B5P3AsSb (R3m) by MS1 → calculated electronic band gap 0.45 eV
CaF2 (Fm-3m), started as fluorite by r2SCAN → bulk elastic modulus 91 GPa; vs expt.: bulk modulus 86 GPa (fluorite, equation of state)
Ti₅HfN₆ (P3̄m1) by r2SCAN+SOC → volume 9.8 Å³/atom
Mn4STe3 (R3m) by PET-OMat-S (machine-learned potential) (remark: not the ground state) → bulk elastic modulus 28 GPa
wurtzite aluminium arsenide by HSE12s → calculated electronic band gap 2.39 eV; vs expt.: AlAs (F-43m): band gap 2.16 eV
Ti₆PdPb (Pm3̄) by mBEEF → ΔH_f -0.29 eV atom⁻¹
layered hexagonal MgMoN₂, +0.8% (112̄0) biaxial strain by r2SCAN (remark: without LO-TO splitting) → highest Γ-point phonon frequency 782 cm⁻¹
calcite-type cadmium(II) carbonate, under 3 GPa by PBEsol → c33 111.0 GPa, c44 39.16 GPa, VRH Poisson's ratio 0.358, longitudinal sound velocity v_l (polycrystalline) 5.698 km s⁻¹, polycrystalline transverse sound velocity 2.677 km s⁻¹, Θ_D (elastic) 401.5 K
Ti₃PtS₃Se₅ (P3m1) by rVV10 → ΔH_f -0.99 eV atom⁻¹
ScHf₄Ti (Amm2) by r2SCAN → N(E) within ~0.2 eV of E_F 0.691 states/eV per atom
NiRhAl₂ (P4/mmm) by HSE06 → lowest q = 0 optical phonon frequency ν_opt (minus sign if imaginary) 130.7 cm⁻¹
HfGeP (P4/nmm) by vdW-DF-cx → N(E) within ~0.2 eV of E_F 0.317 states/eV per atom
Sn₃HgS₄ (Cmmm) by PBEsol → volume 22.7 Å³/atom
CrPt₅ (P4/mmm) by LDA → net magnetization 0.12 μ_B/atom
RhPt2Zn (I-4m2) by PET-OMat-S (machine-learned potential) → c44 98.44 GPa, VRH Poisson's ratio 0.351, longitudinal sound velocity v_l (polycrystalline) 4.356 km s⁻¹, polycrystalline transverse sound velocity 2.086 km s⁻¹, Θ_D (elastic) 284.3 K
vanadium(IV) carbide (VC) (Cmcm) by HSEsol → calculated electronic band gap 0.00 eV; vs expt.: VC (NaCl type, Fm-3m): band gap 0 eV (a metal, no gap)
GaAlTeS (P3m1), biaxially strained by -2.4% in the (0001) plane, cell otherwise fixed by r2SCAN+D3(BJ) → mean nearest-neighbour (NN) spacing 2.434 Å, minimum first-shell coordination distance d_min of S 2.353 Å, longest S–neighbour distance in the first coordination sphere 2.353 Å
MnAu2Ga (Fm-3m), +1.2% uniaxial strain along [110] by PBEsol → lowest q = 0 optical phonon frequency ν_opt (minus sign if imaginary) 81.04 cm⁻¹
SnGe₂SeTe₂ (P3m1) by r2SCAN+rVV10 → ΔH_f -0.17 eV atom⁻¹
MgCd₂ZnTe₄ (Pmm2) by r2SCAN+D3(BJ) → hole effective mass m_h* harmonically averaged over directions 0.288 m_0
Sr₂MgAg (P4mm) by r2SCAN → N(E) within ~0.2 eV of E_F 0.527 states/eV per atom, mean Fermi velocity ⟨v_F⟩ 5.170 10⁵ m/s, ħω_p (directional average) 3.854 eV, Drude ħω_p (ab-plane component) 3.736 eV, Drude plasma frequency for light polarized along c 4.080 eV, direction-averaged ρλ 21.68 10⁻¹⁶ Ω m²
La₂Zr₃Zn₂ (R3m) by r2SCAN+SOC → N(E) within ~0.2 eV of E_F 0.728 states/eV per atom
SrLiAs (P63/mmc) by optB88-vdW → ΔH_f -1.12 eV atom⁻¹
CaFe₂Si₂ (I4/mmm), [100] axis strained by +2%, remaining dimensions unchanged by PBEsol → N(E) within ~0.2 eV of E_F 0.862 states/eV per atom, spin polarization near E_F -42.78 %, maximum local spin moment 0.683 μB, strain energy per atom 4.085 meV per atom, applied uniaxial stress (σ > 0 for tension) 4.140 GPa
Sr₃CoO₆ (C2/m) by PBEsol → N(E) within ~0.2 eV of E_F 0.669 states/eV per atom, spin polarization near E_F -99.23 %, maximum local spin moment 1.529 μB
BaAgIn₂ (R3m) by HSE06 (remark: without LO-TO splitting) → highest Γ-point phonon frequency 145 cm⁻¹
AlBN2 (Pmn21), at 12 GPa by DD-RSH-CAM → calculated electronic band gap 6.52 eV
ilmenite-type ZnTiO3 (R-3) by SevenNet-0 (machine-learned potential) → volume 10.7 Å³/atom
Ru2Al3 (I4/mmm), -1% uniaxial strain along [100] by PET-OMat-S (machine-learned potential) → lowest q = 0 optical phonon frequency ν_opt (minus sign if imaginary) 142.1 cm⁻¹
beta-GaSe (P63/mmc), -1.5% uniaxial strain along [1-100] by LDA → strain energy per atom 1.688 meV per atom, applied uniaxial stress (σ > 0 for tension) -1.409 GPa
GaAl₃N₄ (Pmn2₁) by PBEsol → ΔH_f -1.25 eV atom⁻¹
MoW₂N₃ (R32) by PET-MAD-S 1.6 (machine-learned potential) → lowest q = 0 optical phonon frequency ν_opt (minus sign if imaginary) 133.7 cm⁻¹